Computed values

With the RPA on the volume (on PBEsol's orbitals), we obtain for NaSbTeO$_{6}$ (P$\bar{3}$1c) a RPA equilibrium volume of 13.37 Å³ per atom.
With the RPA on the volume (on r²SCAN's orbitals), we obtain for the scandium indium oxide ScInO$_{3}$ (R$\bar{3}$) a RPA equilibrium volume of 12.20 Å³ per atom.
As measured, NaGeSbO5 (C2/c) has a volume of 12.40 Å³/atom (diffraction). With the RPA on the volume (on PBEsol's orbitals), we obtain for NaGeSbO5 (C2/c) a RPA equilibrium volume of 12.27 Å³ per atom.
In experiments on Mg4Ta2O9 (P-3c1), the volume is 10.82 Å³/atom (diffraction). With the RPA on the volume (on r²SCAN's orbitals), we obtain for corundum-type Mg$_{4}$Ta$_{2}$O$_{9}$ a RPA equilibrium volume of 10.75 Å³ per atom.
With the RPA on the volume (on PBEsol's orbitals), we obtain for NaGaZrO4 (Pmc21) a RPA equilibrium volume of 11.27 Å³ per atom.
With the RPA on the volume (on r²SCAN's orbitals), we obtain for the magnesium aluminum oxide MgAl$_{10}$O$_{16}$ (R3m) a RPA equilibrium volume of 9.40 Å³ per atom.
Calculations on ThRu2Si2 (I4/mmm) with the RPA on the volume (on r²SCAN's orbitals) yield a RPA equilibrium volume of 17.17 Å³ per atom.
When SrCoO3 (Pm-3m) is measured, the volume is 11.23 Å³/atom (diffraction). With the RPA on the volume (on r²SCAN's orbitals), we obtain for cubic SrCoO$_{3}$ a RPA equilibrium volume of 11.13 Å³ per atom.
Calculations on Na$_{2}$Sc$_{2}$Sb$_{2}$O (I4/mmm) with the RPA on the volume (on PBEsol's orbitals) yield a RPA equilibrium volume of 22.29 Å³ per atom.
With the RPA on the volume (on r²SCAN's orbitals), we obtain for the lithium scandium chloride Li$_{5}$ScCl$_{8}$ (Cmmm) a RPA equilibrium volume of 19.13 Å³ per atom.